rhombohedral lanthanum tantalum phosphide LaTaP2 (#166) was studied in r2SCAN-L, where its calculated bandgap energy equals 0.0 eV. Within HSE12, PtP (R-3m) (-4.5% biaxial strain in the (0001) plane) is found to have a calculated bandgap energy of 0.0 eV. Within HSE, monoclinic intermetallic MoTa2W5 (#6) is found to have a calculated bandgap energy of 0.0 eV. Within GGA-PBEsol, ReAgF6 (R-3) is found to have a calculated bandgap energy of 0.0 eV. monoclinic barium strontium aluminum arsenide Ba2SrAl2As4 (#12) was studied in HSE, where its calculated bandgap energy equals 0.7 eV. Zr2V2C3N (R-3m) (on the lattice of Ti2V2C3N) was studied in GGA-PBEsol, where its calculated bandgap energy equals 0.0 eV. Within BEEF-vdW, CrPt3Se8 (C2/m) is found to have a calculated bandgap energy of 0.0 eV. Within DD-PBE0, tetrafluoromethane phase II (under 0.5 GPa pressure) is found to have a calculated bandgap energy of 17.2 eV. Within HSE, RhSn4 (P3121) (+1% biaxial strain in the (11-20) plane) is found to have a calculated bandgap energy of 0.0 eV. Mo2Re2S3Te5 (P3m1) was studied in HSE, where its calculated bandgap energy equals 0.0 eV. Within LAK, TaVSi (P4/nmm) is found to have a calculated bandgap energy of 0.0 eV. Ga2Bi2S5 (P-3m1) was studied in LAK, where its calculated bandgap energy equals 0.0 eV. Within HSE03, MgSc2Se2Te2 (C2) (on the lattice of MgAl2Se2Te2) is found to have a calculated bandgap energy of 1.8 eV. Within HISS, rhombohedral intermetallic Nb5W2 (#166) is found to have a calculated bandgap energy of 0.0 eV. triclinic intermetallic RuCo3NiAg3 (#1) (P1 chemical order, 53% hetero-pairs) was studied in r²SCAN, where its calculated bandgap energy equals 0.0 eV. Within SOGGA, orthorhombic intermetallic Al3NbW2Ag2 (#25) (under 3 GPa pressure) is found to have a calculated bandgap energy of 0.0 eV. When unstrained SiSe2 (phase not stated) is measured, the band gap is 2.4 eV. Within HSE06+D3, SiSe2 (P-3m1) (-2% uniaxial strain along [11-20]) is found to have a calculated bandgap energy of 0.9 eV. Within r2SCAN-L, cubic cesium potassium yttrium bromide Cs2KYBr6 (#225) is found to have a calculated bandgap energy of 4.6 eV. monoclinic ZnCdHg4S2Se4 (#8) (ε_biax = +1.5% in the (100) plane) was studied in r²SCAN (remark: doubtful: the gap is so narrow that the bands may be crossed or inverted), where its calculated bandgap energy equals 0.1 eV. monoclinic barium cadmium phosphide Ba3Cd2P4 (#12) was studied in HISS, where its calculated bandgap energy equals 0.0 eV. W2NbS5Te (P3m1) was studied in SCAN+rVV10, where its calculated bandgap energy equals 0.0 eV. InB3N2Sb2 (Pmm2) (on the lattice of InB3N2As2) was studied in rev-vdW-DF2 (remark: doubtful: the gap is so narrow that the bands may be crossed or inverted), where its calculated bandgap energy equals 0.0 eV. Within GGA-PBEsol, tetragonal cesium sodium vanadium oxide CsNa2VO4 (#121) is found to have a calculated bandgap energy of 3.5 eV. Within HSEsol+SOC, triclinic intermetallic Ni2Pd2Au3In2 (#2) (P-1 chemical order, 57% hetero-pairs) is found to have a calculated bandgap energy of 0.0 eV. Within HSE, rhombohedral ruthenium zirconium tungsten nitride RuZrWN2 (#160) is found to have a calculated bandgap energy of 0.0 eV. When CsGaSe3 (P21/c) is measured, the optical gap is 2.17 eV (at an unstated temperature, by diffuse reflectance, on a powder). monoclinic cesium gallium selenide CsGaSe3 (#9) was studied in r²SCAN, where its calculated bandgap energy equals 2.1 eV. tetragonal intermetallic VCu (#123) (at the lattice parameters of VRh) was studied in M06-SX, where its calculated bandgap energy equals 0.0 eV. tetragonal iridium germanide Ir8Ge (#139) was studied in vdW-DF-cx, where its calculated bandgap energy equals 0.0 eV. Within r2SCAN+D3(BJ), monoclinic C7H8Cl2O4 (#5) is found to have a calculated bandgap energy of 4.0 eV. rhombohedral strontium aluminum titanium oxide SrAl2TiO6 (#155) was studied in optB88-vdW, where its calculated bandgap energy equals 1.9 eV. As measured, unstrained Mn2AlB2 (Cmmm) has a band gap of 0 eV (metallic, no gap). manganese aluminum boride MAB phase (+2.4% biaxial strain in (001), no Poisson relaxation) was studied in HSE (remark: doubtful: the cell isn't fully relaxed), where its calculated bandgap energy equals 0.0 eV. Measurements on unstrained LaAlO3 (perovskite, R-3c) find a band gap of 5.6 eV. cubic perovskite lanthanum aluminum oxide (ε_biax = +1% in the (001) plane) was studied in r²SCAN, where its calculated bandgap energy equals 3.8 eV.